Calculated properties

| Compound | Symmetry | Case | Method | Remark | Result | expt. |
|---|---|---|---|---|---|---|
| orthorhombic FTa2 | Fmmm, #69 | - | LDA | - | calculated band gap 0.00 eV | - |
| InSbSe2Te | R3m | - | PBE+D3(BJ) | doubtful: the gap is so narrow that the bands may be crossed or inverted | calculated smallest direct gap 0.240 eV | - |
| rhombohedral LiO2Sc | R-3m, #166 | - | rigid-ion Morse (force field) | - | elastic constant C44 30.62 GPa; highest zone-centre vibration of the computed cell 708.7 cm⁻¹; Poisson's ratio (Hill average) 0.316; longitudinal speed of sound in a polycrystal 7.510 km/s; transverse speed of sound in a polycrystal 3.892 km/s; elastic Debye temperature 598.2 K | - |
| orthorhombic MoNb2S8W | Pmm2, #25 | - | GFN1-xTB (tight binding) | doubtful: it relaxed to a cell whose proportions differ from the given one's by over 8% | volume 16.5 Å³ per atom | - |
| TiSe2 | P42/nmc | - | r²SCAN | doubtful: so small a gap may close between the k-points | calculated band gap 0.04 eV | TiSe2 (P-3m1): band gap 0.07 eV |
| cubic H6LiSrTi | F-43m, #216 | uniaxial [111] strain of -3%, laterally clamped | HSE | doubtful: the cells may be in different spin or electronic states, so their differences needn't come from the stated change | largest spin moment on one atom 0.849 μB | - |
| tetragonal HfO3Sr | - | (001) biaxial strain, ε = -2.25% | WC | - | calculated band gap 4.02 eV | unstrained HfO3Sr (cubic perovskite, Pm-3m): band gap 6.1 eV |
| Pb2TiZrO6 | Pmm2 | - | optB88-vdW | doubtful | hole mass (harmonic mean over directions) 0.545 m_e | - |
| tetragonal Co2GeSi | P4/mmm, #123 | - | GGA-PBEsol | - | Drude plasma energy (along c) 5.042 eV; resistivity times mean free path, ρλ (mean over directions) 10.06 10⁻¹⁶ Ω m²; resistivity times mean free path, ρλ (in the basal plane) 10.38 10⁻¹⁶ Ω m²; resistivity times mean free path, ρλ (along c) 9.481 10⁻¹⁶ Ω m² | - |
| CdZnSeTe | P3m1 | -4.5% uniaxial strain along [1-100], other dimensions held | PET-MAD-S 1.6 (machine-learned potential) | without LO-TO splitting | highest zone-center phonon 214 cm⁻¹ | - |
| cubic ScTaTi4 | F-43m, #216 | - | GGA-PBE | - | density 6.116 g/cm³; mean distance to the nearest neighbour 2.846 Å; lattice constant a 7.682 Å; mean distance from the Ti site to its 6 nearest neighbours 2.716 Å | - |
| orthorhombic Au3S2TaTe2 | Cmm2, #35 | (010) biaxial strain, ε = -1.6% | MACE-MPA-0 (machine-learned potential) | - | volume 27.9 Å³ per atom | - |
| rhombohedral HfO4Zr | R-3m, #166 | 4 GPa | GGA-PBEsol | - | change in volume -1.472 % | - |
| orthorhombic C6Cr3NbTa2 | Pmmm, #47 | - | GGA-PBEsol | - | magnetic moment 0.52 μB per atom | - |
| Sr2ZrTiO6 | P4/mmm | - | GGA-PBEsol | doubtful | hole mass (harmonic mean over directions) 1.263 m_e | - |
| tetragonal Ba2O9PbSn3 | P4/mmm, #123 | uniaxially strained by +3% along [100] | r²SCAN | - | energy relative to the unstrained cell 8.403 meV/atom; uniaxial stress, positive in tension 6.439 GPa | - |